Calculated properties

| crystal | space group | system | theory | remark | result | experiment |
|---|---|---|---|---|---|---|
| Rh2Bi | Fm-3m | neutral Rh vacancy, 24-atom cell, Rh-rich | r2SCAN | - | formation energy 0.06 eV | - |
| fluorite-type platinum dialuminide | Fm3̄m | In_Al, on 1 of 16 sublattice sites | PBEsol | - | density of states within about 0.4 eV of the Fermi level 0.387 states/eV per atom | - |
| Ta₂Nb₄N₃ | C2/m | - | SCAN | doubtful: it includes the strain energy of another functional's geometry | energy of mixing from Nb2N and Ta2N in the P-31m structure -4.040 meV/atom | - |
| PdPtS₂ | P2/m | - | PBE | without LO-TO splitting | highest zone-center phonon 431 cm⁻¹ | - |
| C54 TiSi2 | Fddd | (001) surface, 4.2 Å film | PBE | doubtful: it includes the strain energy of another functional's geometry | surface energy 1.82 J/m² | - |
| Mo6IrPt | Pm-3 | Pb substituting for Pt, 1 in 4 | AM05 | doubtful: the average over energy may be far from the value at the Fermi level itself, and can even change the other way | density of states within about 0.4 eV of the Fermi level 1.042 states/eV per atom | - |
| ordered Hg₀.₂Mg₀.₈Te | I4̄ | (1 0 0) surface, 15.3-Å-thick slab | SevenNet-0 (machine-learned potential) | - | surface energy 0.45 J/m² | - |
| 3R-niobium disulfide | - | two-dimensional structure, N = 2 layers | r2SCAN+rVV10 | - | cleavage energy 0.38 J/m² | - |
| wurtzite zinc oxide | P6₃mc | N_O, 12.5% N-doped | PBEsol | - | lattice constant a 3.219 Å; lattice constant c 5.245 Å; mean distance from the doped site to its 4 nearest neighbours 1.927 Å; change in volume per atom -0.272 % | - |
| SrPtSi | P2₁3 | (0 0 1) surface, 13.1-Å-thick slab | PBE | - | density of states within about 0.2 eV of the Fermi level 0.455 states/eV per atom | - |
| LiFeP | P4/nmm | neutral Fe_Li, 24 atoms per supercell, pure elements as reference | r2SCAN | doubtful: it includes the strain energy of another functional's geometry | formation energy 1.32 eV | - |
| CdHgTe2 | - | (11-20) film, about 9 Å thick ({110} on the underlying cubic axes), with Se for the outermost Te | BLYP | - | ionization energy 5.06 eV | - |
| AgPS₃ | C2/m | neutral Vac_P, 30 atoms per supercell | PBEsol | - | net spin moment of the cell 0.999 μB; largest spin moment on one atom 0.146 μB | - |
| 1T-cobalt ditelluride | - | two-dimensional structure, N = 2 layers | rev-vdW-DF2 | - | work function 5.04 eV | - |
| WSSe | P6̄m2 | neutral Vac_Se, 24 atoms per supercell | PBE0@PBE | - | theoretical widest gap near the Fermi level 1.906 eV; theoretical gap between filled and empty levels 1.906 eV | WSSe (P3m1): optical gap 1.84 eV (film, 1 layer, photoluminescence band centre) |
| Re₃Se₄Cl | P1̄ | two-dimensional structure, 1L | PBE+D3(BJ) | - | theoretical band gap 1.13 eV | bulk Re3Se4Cl (P-1): band gap 1.58 eV (electronic gap, exfoliated multilayer flakes) |
| ferroelectric lithium tantalate | - | - | r2SCAN | - | shear modulus (Hill average) 92.97 GPa; Young's modulus (Hill average) 226.5 GPa; elastic constant C11 241.7 GPa; elastic constant C12 53.46 GPa; elastic constant C13 85.03 GPa; elastic constant C33 285.3 GPa | shear modulus 92.02 GPa (trigonal, 298 K, Hill average of measured adiabatic single-crystal elastic constants), Young's modulus 200 GPa (approximate value), C11 228 GPa (single crystal, 298 K, constant electric field), C12 47 GPa (single crystal, 298 K), C13 79 GPa, C33 282.7 GPa (trigonal, single crystal, 293 K, ultrasonic) |
| BeAlB | F4̄3m | (1 1 0) surface, 7.0-Å-thick slab | PBE+D3(BJ) | - | density of states within about 0.2 eV of the Fermi level 0.072 states/eV per atom | - |
| ordered In₀.₇₅Ga₀.₂₅Te₀.₅Se₀.₅ | P3m1 | neutral Ga_Te (next to 3 In), 32 atoms per supercell, pure elements as reference | BLYP+D3 | doubtful: it includes the strain energy of another functional's geometry | formation energy 1.42 eV | - |
| TiZn | - | thin (110)-oriented layer, t ≈ 9 Å, outermost Zn atoms replaced with Al | PBE | - | work function 4.58 eV | - |
| CaGe₂ (calcium digermanide) | P3̄m1 | Na_Ca, on 1 of 9 sublattice sites | PBE | doubtful | substitution energy 0.90 eV | - |
| 4H-Au | P63/mmc | (0001) surface, 7.2 Å film | PBE | - | work function 5.35 eV | Au (Fm-3m): work function 5.1 eV (approximate) |
| B2 CoFe | Pm3̄m | (1 1 0) surface, 6.0-Å-thick slab | PBE | - | work function 4.82 eV | - |
| Sb₂Se₂Te | R3̄m | - | LDA | doubtful: the gap is so narrow that the bands may be crossed or inverted | theoretical band gap 0.06 eV | - |